DFT results

We ran r²SCAN on Ba$_2$TiSnO$_6$ (space group Fm$\bar{3}$m) (remark: doubtful: the result may have an error that comes from the set-up or the analysis) and found that its mean electron effective mass is 0.81 m_e.
When a (0001) slab of alpha-Ga$_2$O$_3$ (space group R$\bar{3}$c) (4.5 Å thick) is calculated with PBE+D3(BJ), the surface energy is 1.52 J/m2.
We ran HSE06@PBE on a 2D slab of Bi$_4$SSe$_5$ (space group Pm) (2L) and found that its calculated band gap is 0.92 eV.
We ran optB88-vdW on a (001) slab of Al (space group Fm$\bar{3}$m) (8.0 Å thick) (remark: doubtful) and found that its density of states within about 0.2 eV of the Fermi level is 0.497 states/eV per atom.
We ran PBEsol on a (11$\bar{2}$0) slab of WCo (space group P$\bar{6}$m2) (4.0 Å thick) and found that its surface energy is 3.04 J/m2.
We ran PBE on a neutral As vacancy (site 1 of 3) in Al5PSbAs3 (space group P1) (30-atom cell) (remark: doubtful: the moment doesn't fit the electron count, so bands are partly filled on this k-mesh) and found that its net spin moment of the cell is 0.672 μB and its largest spin moment on one atom is 0.034 μB.
When neutral V$_{\mathrm{Ga}}$ (site 1 of 8) in Ga$_2$TeSe (space group P3m1) (pure-element reservoirs, 48-atom supercell) is calculated with PBE+D3(BJ), the formation energy is 2.71 eV.
When the (110) surface of Pt2AgZn (space group P4/mmm) (8.1 Å film) is calculated with PBE, the mean distance to the nearest neighbour is 2.664 Å, the distance between the film's outermost nuclei is 6.260 Å and the shortest distance between two atoms is 2.571 Å.
We ran PBE+D3 on a (100) slab of KC (space group Immm) (7.0 Å thick) and found that its ionization energy is 3.84 eV.
We ran PBE on RuGe (space group Pm$\bar{3}$m) and found that its calculated band gap is 0.00 eV. As measured, RuGe (B20 cubic, P213) has a band gap of 0.15 eV (ceramic, electrical resistivity).
We ran PBE on Ag substituting for Ti (site 2 of 3) in ZrTi3Si4 (space group Pm) (1 in 12) and found that its substitution energy is 3.15 eV.
We ran MACE-MPA-0 (machine-learned potential) on a 2D slab of BiSc$_3$Se$_2$S$_4$ and found that its formation energy is -1.42 eV/atom.
When a neutral Cs vacancy in vacancy-ordered double perovskite cesium hexachloroplatinate(IV) (36-atom supercell) is calculated with PBEsol, the mean outward shift of the defect site's first shell of neighbours is 0.035 Å and the largest shift of a host atom is 0.043 Å.
We ran vdW-DF on Nb substituting for Ti in HfTiO4 (space group Pmc21) (1 in 4) (remark: doubtful: the moment doesn't fit the electron count, so bands are partly filled on this k-mesh) and found that its net spin moment of the cell is 0.563 μB and its largest spin moment on one atom is 0.151 μB.
We ran AM05 on a (11$\bar{2}$0) slab of NaBiTe$_2$ (space group R$\bar{3}$m) (4.5 Å thick) and found that its electron affinity is 3.22 eV.
We ran HSE06 on Sn substituting for In in InAlS3 (space group R32) (1 in 6) and found that its calculated widest gap near the Fermi level is 1.259 eV and its calculated gap between filled and empty levels is 0.000 eV.
We ran PBEsol on a (110) slab of Fe$_2$Ni (space group I4/mmm) (8.8 Å thick) and found that its calculated band gap is 0.00 eV.
When As$_3$P (space group R$\bar{3}$m) is calculated with PBE+D3(BJ), the elastic constant C44 is 59.32 GPa and the energy of mixing from As and P in the R-3m structure is 35.72 meV/atom.
We ran HSE06@PBE on a (110) slab of B1 SrS (16.9 Å thick) and found that its electron affinity is 1.66 eV.
We ran LDA on Ga substituting for Si (site 6 of 7) in GeSi7 (space group R3m) (1 in 28) (remark: doubtful: it includes the strain energy of another functional's geometry) and found that its substitution energy is 0.69 eV.
We ran PBE on a (110) film of Fe3Ni2 (about 8 Å thick ({321} on the underlying cubic axes)) and found that its work function is 4.37 eV.
When In3AlP3Sb (space group Aem2) is calculated with PET-MAD-S 1.6 (machine-learned potential), the bulk modulus is 61 GPa.
When a (010) slab of NbVO$_5$ (space group Cm) (3.7 Å thick) is calculated with PBE0+D3(BJ)-ATM, the electron affinity is 3.73 eV.
When a (0001) slab of beta-Si$_3$N$_4$ (7.3 Å thick) is calculated with PBEsol, the electron affinity is 3.89 eV. Measurements on Si3N4 (amorphous) find an electron affinity of 2 eV.